Calculated properties

1. LaOsSi (space group Pnma), no spin: r²SCAN ΔHf -0.58 eV atom⁻¹
2. elpasolite Cs2NaLuCl6: r2SCAN+rVV10 ΔHf -2.52 eV atom⁻¹; vs expt.: formation enthalpy = -2390 kJ/mol, or -2.48 eV/atom (ideal cryolite (elpasolite), cubic, single crystal, 298 K, solution calorimetry with thermochemical cycle)
3. B12 Fe8 O29 (space group #215): r2SCAN+U ΔHf -2.20 eV atom⁻¹
4. Fe1 K2 O6 Tc1 (space group #225): r2SCAN+U ΔHf -1.75 eV atom⁻¹
5. ZrCl2 (space group P-1): r2SCAN+D4 ΔHf -1.92 eV atom⁻¹; vs expt.: ZrCl2 (phase not stated): formation enthalpy = -502 kJ/mol (298.15 K)
6. I2 O1 Pt2 (space group #141): GGA-PBE ΔHf -0.02 eV atom⁻¹
7. La1 Na1 O2 (space group #59): r²SCAN ΔHf -2.86 eV atom⁻¹
8. SrMgSe2 (space group R-3m): r2SCANh ΔHf -1.90 eV atom⁻¹